First-principles data

Compound	Space group	Case	lab value	Functional	Remark	Result
dhcp Pd	-	-	-	BEEF-vdW	doubtful	D(E) averaged from about 0.2 eV below to about 0.2 eV above EF 2.372 states/eV per atom
InGe2	C2/m	-	-	DFT-LDA	-	D(E) averaged from about 0.2 eV below to about 0.2 eV above EF 0.447 states/eV per atom; average vF 11.74 10⁵ m/s
Ca2HgI4	R-3m	-	-	r2SCAN+rVV10	-	unit-cell edge length a 4.436 Å; lattice constant c 49.74 Å; calculated density 4.633 g/cm3; mean nearest-neighbour (NN) spacing 3.240 Å
chalcopyrite MgN2Si	I-42d	at 10 GPa	MgN2Si (Pna21): smallest direct gap 6.35 eV (film, optical transmittance)	evGW0@PBEsol	-	calculated lowest direct bandgap 5.153 eV
monoclinic BiS2SbTe	Cm	-	-	PBEsol+D3	doubtful: it includes the strain energy of another functional's geometry	formation energy from the elements -0.29 eV atom⁻¹
La2YCd3	P-3m1	-	-	r2SCAN meta-GGA	-	formation energy from the elements -0.38 eV atom⁻¹
V2CGe	P63/mmc	-	-	HSE06 hybrid DFT	doubtful: it includes the strain energy of another functional's geometry	formation energy from the elements -0.60 eV atom⁻¹
orthorhombic CuO2Sr	-	-	-	vdW-DF-cx	-	D(E) averaged from about 0.2 eV below to about 0.2 eV above EF 0.174 states/eV per atom
trigonal Al3InN3P	P3m1	-	-	r2SCAN meta-GGA	-	unit-cell edge length a 3.380 Å; lattice constant c 11.24 Å; calculated density 4.015 g/cm3; mean nearest-neighbour (NN) spacing 1.985 Å
tetragonal In2MnSc3	P4/mmm	-	-	MACE-MPA-0 (machine-learned potential)	without LO-TO splitting	ω_max(Γ) 201 cm⁻¹
tetragonal Cl2MnO2Pb2	I4/mmm	-	-	LDA+U	-	D(E) averaged from about 0.2 eV below to about 0.2 eV above EF 0.076 states/eV per atom; electron spin polarization in an energy window around EF 32.57 %; largest single-site spin moment (m_max) 4.474 μB
zeta-N3Ti4	-	-	-	rev-vdW-DF2	-	D(E) averaged from about 0.2 eV below to about 0.2 eV above EF 0.583 states/eV per atom
orthorhombic Al3SbTe2	Immm	-	-	r2SCAN meta-GGA	-	atomic volume 24.4 A^3/atom
TaVWRu	P4mm	-1.5% uniaxial strain along [110]	-	WC	-	D(E) averaged from about 0.2 eV below to about 0.2 eV above EF 0.524 states/eV per atom; average vF 3.290 10⁵ m/s
tetragonal CoGa2Mn3W2	I4mm	-	-	MACE-MPA-0 (machine-learned potential)	-	θD from the mean sound velocity 356.3 K
InGa4P2As3	R3m	-	-	PET-OMAD-S (machine-learned potential)	-	Voigt–Reuss–Hill shear modulus 35.33 GPa; modulus of elasticity (Hill average) 89.91 GPa; C11 120.3 GPa; C12 42.20 GPa; C13 34.00 GPa; C33 132.1 GPa
Mg2CdZn2S5	R3m	-	-	vdW-DF-cx	doubtful: it includes the strain energy of another functional's geometry	formation energy from the elements -1.08 eV atom⁻¹
cubic AsN3Sc4	Pm-3m	-	-	HSE06 hybrid DFT	doubtful: it includes the strain energy of another functional's geometry	ΔH_mix relative to ScN (Fm-3m) and ScAs (Fm-3m) 525.4 meV/atom
tetragonal BHg2LiSe4	I-4	biaxially strained by -1.5% in the (001) plane	-	HSE06 hybrid DFT	-	calculated energy band gap 1.72 eV
tetragonal PtRhScSn	I-4m2	-	-	OFR2	-	D(E) averaged from about 0.2 eV below to about 0.2 eV above EF 0.361 states/eV per atom; average vF 3.141 10⁵ m/s
tetragonal ClHLi2O	P4mm	-	-	r2SCAN+D3(BJ)	-	lowest zone-centre optic mode frequency (negative when imaginary) 175.1 cm⁻¹
C3ClN	P21/m	-	-	r2SCAN+D3(BJ)	doubtful	hole eff. mass (directional harmonic avg.) 1.518 m0
rhombohedral Al3As3Bi2In2	R3m	at the lattice parameters of In2Al3As3Sb2	-	HSE06 hybrid DFT	-	calculated energy band gap 0.00 eV
Hf2Ru3Sn	P-3m1	-	-	DFT (PBEsol)	-	Voigt–Reuss–Hill shear modulus 115.0 GPa; modulus of elasticity (Hill average) 293.3 GPa; C11 370.8 GPa; C12 141.7 GPa; C13 143.4 GPa